First-principles data

tetragonal zircon BiVO4(100) (I4_1/amd, no. 141), t_film = 11.0 Å by PBEsol => computed smallest direct gap 2.505 eV
KAuI4(001) (P2_1/c, no. 14), t_film = 20.3 Å by HISS => computed smallest direct gap 1.551 eV
ordered Sn0.8Ge0.2Te (I4, no. 79) by HSEsol => computed smallest direct gap 0.720 eV
ordered In0.8Al0.2Sb(100) (I-4m2, no. 119), t_film = 6.9 Å by HISS => computed smallest direct gap 1.243 eV
MgO (P63mc), (11-20) surface, 8.1 Å film by PBEsol => computed smallest direct gap 2.910 eV [measured: bulk MgO (Fm-3m): band gap = 7.8 eV (direct)]
ordered Sc0.4In0.4Ga0.2N(010) (Immm, no. 71), t_film = 4.6 Å by BEEF-vdW => computed smallest direct gap 0.923 eV
perovskite YGaO3(100) (Pnma, no. 62), t_film = 11.1 Å by HISS => computed smallest direct gap 5.188 eV
RbSnCl2I(110) (P-1, no. 2), t_film = 13.8 Å by PBEsol => computed smallest direct gap 2.737 eV
BiSb2GaTe6 (Cm, no. 8), freestanding sheet, layer count 3 by r2SCAN+D3(BJ) => computed smallest direct gap 0.536 eV
ThIrBi(110) (F-43m, no. 216), t_film = 12.0 Å by HISS => computed smallest direct gap 0.160 eV
K2SnBr4 (C2/m), (001) surface, 15.7 Å film by r²SCAN => computed smallest direct gap 2.917 eV
Sc2Se3(100) (P2_1/m, no. 11), t_film = 13.0 Å by revTPSS => computed smallest direct gap 1.277 eV [measured: bulk Sc2Se3 (Fddd): band gap = 2.13 eV]
ScAg2InO4 (P-3m1), (10-10) surface, 11.2 Å film by TM => computed smallest direct gap 1.337 eV
RbScTe2 (P6_3/mmc, no. 194) by HSE06 => computed smallest direct gap 2.307 eV, hole mass (harmonic mean over directions) 0.355 m_e
ordered Sn0.2Ge0.8S0.4Te0.6 (R3m, no. 160) by HSE06 => computed smallest direct gap 0.962 eV
Al2CS(110) (I-42d, no. 122), t_film = 8.9 Å by HISS => computed smallest direct gap 2.189 eV
ordered In0.6Al0.4P(010) (C2/m, no. 12), t_film = 3.7 Å by HSE06 => computed smallest direct gap 0.721 eV [measured: In0.6Al0.4P (alloy, P63mc): band gap = 2.23 eV (nanostructure, 300 K, photoluminescence)]
FrSeO2F(010) (P2_1/m, no. 11), t_film = 9.9 Å by r2SCAN+D3(BJ)-ATM => computed smallest direct gap 3.823 eV
Ti2GeO6 (C2/c), (110) surface, 7.7 Å film by HSE06 => computed smallest direct gap 5.427 eV
Li2CaAg2P2(10-11) (R-3m, no. 166), t_film = 7.3 Å by HSE12 => computed smallest direct gap 1.175 eV
Li2S(11-20) (P6_3/mmc, no. 194), t_film = 9.7 Å by HSE06@PBE => computed smallest direct gap 4.197 eV
TiSnS4 (Imma, no. 74) by HSE06 => computed smallest direct gap 0.734 eV
BiSb3S2Te4 (Pm, no. 6), freestanding sheet, layer count 2 by HSE06+D3 => computed smallest direct gap 0.845 eV
Ga2SnI6 (R3, no. 146), freestanding sheet, layer count 4 by MS0 => computed smallest direct gap 2.275 eV